Computed values

- MgSiO3 in C2/m, +4.5% biaxial strain in the (001) plane, other dimensions held: PBEsol theoretical smallest direct gap 4.039 eV [measured: unstrained MgSiO3 (enstatite, Pbca): band gap = 8.8 eV (300 K, normal-incidence specular reflectance)]
- scandium bismuth aluminum oxide (ScBiAl2O6) in R3, #146, lattice fixed to that of ScBiFe2O6: HSE06 theoretical smallest direct gap 4.609 eV
- calcium scandium tantalum oxide (Ca2ScTaO6) in P4/mmm, #123: HSE03 theoretical smallest direct gap 3.127 eV
- SnPSe3 in P21/c, #14: PBE theoretical smallest direct gap 1.441 eV [measured: band gap = 1.73 eV (single crystal)]
- TaLaN2O in Fmmm, #69, +2% [010] uniaxial strain: HSE06@PBE theoretical smallest direct gap 1.842 eV [measured: unstrained TaLaN2O (alloy, Imma): band gap = 2.0 eV (optical measurement)]
- tin magnesium oxide (Sn3MgO4), two-dimensional (2D) nanosheet: PBE+D3(BJ) theoretical smallest direct gap 2.738 eV
- CaPbZr2O6 in Pmm2: r2SCAN theoretical smallest direct gap 3.713 eV
- BiSbS3, sheet: HSE06@PBE theoretical smallest direct gap 1.683 eV
- HfSnS2Se2 in P-3m1, #164: PBE+D3(BJ) (remark: doubtful: the gap is so narrow that the bands may be crossed or inverted) theoretical smallest direct gap 1.053 eV
- strontium lanthanum aluminum oxide (SrLaAlO4) in I4mm, #107: HSE03 theoretical smallest direct gap 4.559 eV
- copper indium gallium oxide (Cu4In3GaO8) in P2/m, #10, +2% [100] uniaxial strain: HSE06 theoretical smallest direct gap 1.919 eV
- barium hafnium oxide (Ba4HfO6) in R-3c, #167, (0001) in-plane biaxial strain of +1%, no out-of-plane cell relaxation: PBEsol theoretical smallest direct gap 2.997 eV
- tungsten molybdenum selenide (WMoSe4) in P-3m1, #164: rev-vdW-DF2 theoretical smallest direct gap 1.270 eV [measured: WMoSe4 (alloy, P63/mmc): smallest direct gap = 1.56 eV (optical absorption at room temperature)]
- magnesium cadmium tin oxide (MgCd2SnO4) in Amm2, #38, uniaxial ε_[010] = +2%, ε_⊥ = 0: HSE06@PBE theoretical smallest direct gap 1.300 eV
- 4H-SiC, (0001) in-plane biaxial strain of +2.25%, no out-of-plane cell relaxation: GW (G0W0@PBEsol) theoretical smallest direct gap 4.290 eV [measured: unstrained SiC (3C, F-43m): smallest direct gap = 6.0 eV (298 K)]
- Mg2STe in P3m1, #156: HSEsol theoretical smallest direct gap 2.352 eV